Calculated properties

hexagonal diyttrium dioxide sulfide (space group P6_3/mmc) by r²SCAN → volume 16.5 Å^3/atom
orthorhombic KNa2NiSn3 (space group Cmcm) by r2SCAN+rVV10 → net magnetic moment μ 0.00 μB/atom
orthorhombic CaAu (space group Cmcm) by r²SCAN → volume 25.2 Å^3/atom
PtGaGe (space group F-43m) by the learned potential PET-MAD, at its own relaxed structure and not DFT's → MLIP-relaxed volume 17.59 Å^3/atom, MLFF-predicted E_form after MLFF relaxation -0.476 eV/atom, ΔE_MLIP vs. competing phases (all phases MLIP-relaxed) 11 meV/atom
hexagonal Mn2SbAs (space group P-6m2) by r²SCAN → calculated E_gap 0.00 eV
triclinic KH2ClF6 (space group P-1) by HSE → calculated E_gap 5.62 eV
rhombohedral Sc2ON (space group R-3m) by r²SCAN → electron-phonon resistivity at 300 K 11.2 μΩ·cm
tetragonal NaBa2PbH (space group P4/mmm) by HSE06 with spin-orbit coupling → HSE06 band gap including spin–orbit coupling 0.00 eV, topologically nontrivial band gap calculated with HSE06 0.00 eV
KCu2TaS4 (space group Ama2) by r²SCAN → ρ 4.17 g/cm3, energy relative to the most stable decomposition products -6 meV/atom, cohesive energy per atom 4.56 eV/atom
rhombohedral AgTi2(AsO4)3 (space group R-3c) by r2SCAN with independent particles and HSE06's gap → IPA optical dielectric constant 3.56, constringence 22.6, spread in the absorption edge across light polarizations 0.20 eV, optical absorption coefficient α at 589 nm 0.00 per μm
hexagonal U2ScB6C3 (space group P6/mmm) by r²SCAN → ΔEf -0.59 eV/atom
Hg8Nb8O25Se3 (space group P-4) by r²SCAN → volume 14.2 Å^3/atom
rhombohedral thallium(I) metavanadate (space group R-3) by r2SCAN+rVV10 → ρ 6.45 g/cm3, energy relative to the most stable decomposition products 43 meV/atom, cohesive energy per atom 5.25 eV/atom; vs measured: TlVO3 (Pbcm): density = 6.09 g/cm³ (290 K)
LaHTe (space group P4/nmm) by r2SCAN+rVV10 → ΔEf -1.43 eV/atom
tetragonal Cu2InAlTe4 (space group I-4) by HSE → volume 29.1 Å^3/atom
trigonal LuCuTe2 (space group P3m1), temperature: 600, doping: 20 by a constant relaxation time in r2SCAN with spin-orbit coupling → n-type Seebeck coefficient S (CRTA, n = 10²⁰ cm⁻³, T = 600 K) -308 μV K⁻¹, p-type Seebeck coefficient S (CRTA, p = 10²⁰ cm⁻³, T = 600 K) 137 μV K⁻¹
monoclinic LiGe2As3 (space group Cc), temperature: 300, grain: 50 by Boltzmann equation in r2SCAN → lattice thermal conductivity (κxx + κyy + κzz)/3 at 300 K (r2SCAN, BTE) 8.81 W m⁻¹ K⁻¹, minimum over directions of the lattice thermal conductivity κl at 300 K from r2SCAN Boltzmann transport 7.84 W m⁻¹ K⁻¹, κph anisotropy ratio (max/min, 300 K, r2SCAN-BTE) 1.27, average frequency-normalised phonon linewidth at 300 K (Boltzmann transport, r2SCAN) 0.9 %, fractional contribution of intermode tunnelling to κph at T = 300 K from the phonon Boltzmann equation in r2SCAN 1 %, κL (r2SCAN, T = 300 K, grain size 50 nm) 3.2 W m⁻¹ K⁻¹
rhombohedral lead zinc tungstate (space group R3m) by r²SCAN → volume 13.1 Å^3/atom
orthorhombic YRuGa (space group Pnma) by r²SCAN → ρ 7.58 g/cm3, energy relative to the most stable decomposition products -28 meV/atom, cohesive energy per atom 5.03 eV/atom, N(EF) 0.71 per eV per atom
rhombohedral GaGeSe (space group R-3m) by an optimally tuned hybrid (PBE-based, with a spin-orbit correction) → calculated difference between the minimum direct gap and the fundamental gap with the optimally tuned hybrid functional 0.00 eV
triclinic In3Sn4P3S4 (space group P1) by r²SCAN → net magnetic moment μ 0.00 μB/atom
BaCrSe2 (space group Cmcm) by r2SCAN, averaged at 300 K → ⟨mh*⟩ 2.56 m₀
monoclinic AuSbTe (space group C2/c) by r²SCAN → ΔEf -0.14 eV/atom
InBr (space group Pm-3m) by HSE → calculated E_gap 1.40 eV; vs measured: InBr (Cmcm): band gap = 2.13 eV (single crystal, 2 K, wavelength-modulated absorption)